formula; space group; system; method; remark; result; observed
Ir2TlPb2; P-3m1; +1.2% uniaxial strain along [0001]; r2SCAN; doubtful: it includes the strain energy of another functional's geometry; energy relative to the unstrained structure 0.659 meV/atom; -
orthorhombic ordered ZnS0.8Se0.2; Imm2, #44; -; LDA; -; theoretical band gap Eg 1.56 eV; -
trigonal PdNiSi; P3m1, #156; +0.5% uniaxial strain along [1-100]; PBEsol; -; "a-axis length 3.958 Å; lattice parameter c 5.599 Å; density 8.476 g/cm^3; average nearest-neighbor distance ⟨dNN⟩ 2.348 Å; minimum first-shell coordination distance d_min of Ni 2.227 Å; largest Ni–ligand distance in the first coordination shell 2.953 Å"; -
moschelite (mercurous iodide); -; at 1 GPa; LDA; -; average electron effective mass 0.17 m_0; -
Re3Se5S; -; two-dimensional structure; PBE; -; "DOS near EF (about ±0.2 eV) 0.655 states/eV per atom; near-EF spin polarization 57.50 %; highest spin moment of any atom 0.374 μ_B"; -
NaVS2; C2/m; -; PBE; -; magnetization M 0.00 μB per atom; -
nitratine (sodium nitrate); -; at 8 GPa; HSE06@PBE; -; theoretical band gap Eg 5.36 eV; -
monoclinic ordered AlTe0.375Se0.375S0.25; Pm, #6; -; PBE+D3(BJ); -; heat of formation -0.54 eV/atom; -
cubic GdPtHgCd; F-43m, #216; +2.4% uniaxial strain along [111], other dimensions held; SevenNet-l3i5 (machine-learned potential); -; "energy relative to the unstrained structure 3.218 meV/atom; stress along the uniaxial loading direction (positive for tension) 1.823 GPa"; -
tetragonal Cu2SiO4; I41/amd, #141; +1.5% uniaxial strain along [001]; MACE-MPA-0 (machine-learned potential); doubtful: it relaxed to a cell whose proportions differ from the given one's by over 8%; "energy relative to the unstrained structure 0.210 meV/atom; stress along the uniaxial loading direction (positive for tension) 0.370 GPa"; -
NbWTe4; P-6m2; +2.4% uniaxial strain along [1-100]; rev-vdW-DF2; -; "DOS near EF (about ±0.2 eV) 0.564 states/eV per atom; energy relative to the unstrained structure 4.284 meV/atom; stress along the uniaxial loading direction (positive for tension) 2.341 GPa"; -
trigonal lanthanum scandate; P3m1, #156; -; PBE; -; heat of formation -3.31 eV/atom; -
hexagonal YAlO3; P63/mmc; -; LDA; doubtful: it includes the strain energy of another functional's geometry; heat of formation -3.62 eV/atom; YAlO3 (perovskite, Pnma): formation enthalpy -1813.4 kJ/mol (298 K)
rhombohedral ordered LiTa0.5Nb0.5O3; R3, #146; -2% uniaxial strain along [0001]; GLLB-SC; -; theoretical band gap Eg 6.10 eV; -
TaNbMo2; C2/m; -; PBEsol; -; "density 11.85 g/cm^3; average nearest-neighbor distance ⟨dNN⟩ 2.742 Å; a-axis length 5.594 Å; unit-cell parameter b 8.912 Å; lattice parameter c 2.790 Å; lattice angle β of the conventional cell 110.2 °"; -
cubic titanium orthosilicate; F-43m, #216; at 4 GPa; PBEsol; -; "lowest optical phonon frequency at Γ (imaginary shown as negative) -110.6 cm-1; mean clamped-ion dielectric constant 2.577; orientationally averaged refractive index in the long-wavelength limit 1.605; ne − no 0.000"; -
kesterite Cu2ZnSnSe4; I-4; +1.2% biaxial strain in the (001) plane; PBEsol; -; "energy relative to the unstrained structure 1.333 meV/atom; half-trace of the in-plane stress tensor (compression negative) 0.833 GPa"; -
orthorhombic VHfSi2; Pmmm, #47; on the lattice of VTiSi2; PBE; -; "DOS near EF (about ±0.2 eV) 0.644 states/eV per atom; mean Fermi velocity ⟨vF⟩ 4.233 10⁵ m/s"; -
rhombohedral BiAlO3; R-3c, #167; -; r2SCAN; -; volume 10.8 Å³ per atom; -
orthorhombic lithium trisulfide; Cmc21, #36; -; r2SCAN; -; volume 18.9 Å³ per atom; -
trigonal ordered Ta0.5Nb0.5C; P3m1, #156; -; PET-OMAD-S (machine-learned potential); -; volume 11.0 Å³ per atom; -
monoclinic Hf5ZrN6; P2/m, #10; -; r²SCAN+rVV10; doubtful: it includes the strain energy of another functional's geometry; heat of formation -2.07 eV/atom; -
cubic lanthanum aluminate; Pm-3m, #221; -; PBEsol; -; theoretical direct band gap 3.509 eV; LaAlO3 (R-3c): band gap 5.6 eV (single crystal, optical measurement)
BaSrO2; P4/mmm; at 6 GPa; HSE06@PBE; -; theoretical band gap Eg 3.45 eV; -
cubic nickel disilicide; Fm-3m, #225; -; LDA; -; lowest optical phonon frequency at Γ (imaginary shown as negative) 319.0 cm-1; -
monoclinic ordered SnS1.75Se0.25; Cm, #8; -1.5% biaxial strain in the (100) plane; SevenNet-l3i5+D3(BJ) (machine-learned potential); -; "energy relative to the unstrained structure 4.767 meV/atom; half-trace of the in-plane stress tensor (compression negative) -2.279 GPa"; -
monoclinic MnZnTe3O8; C2, #5; -; PBE+U; -; "a-axis length 13.01 Å; unit-cell parameter b 5.394 Å; lattice parameter c 12.01 Å; lattice angle β of the conventional cell 98.80 °"; -
orthorhombic SrGd2AlP3; Cmce, #64; -; PBE+U; -; volume 23.7 Å³ per atom; -
orthorhombic LaOH; Fddd, #70; at 12 GPa; r²SCAN+SOC; -; hole effective mass mh* harmonically averaged over directions 1.201 m_0; -
orthorhombic KAgPdBr4; Pmmm, #47; -; PBE; -; "density 4.334 g/cm^3; average nearest-neighbor distance ⟨dNN⟩ 2.702 Å; a-axis length 4.034 Å; unit-cell parameter b 7.192 Å; lattice parameter c 7.567 Å; average of the 8 shortest interatomic distances from the Ag site 3.192 Å"; -
monoclinic Ti5Nb2NiSi8; Pm, #6; +1% biaxial strain in the (001) plane; PBEsol; -; volume 14.6 Å³ per atom; -
orthorhombic NaSe2NbO7; Cmcm, #63; -; PBE+D3(BJ); -; volume 13.9 Å³ per atom; -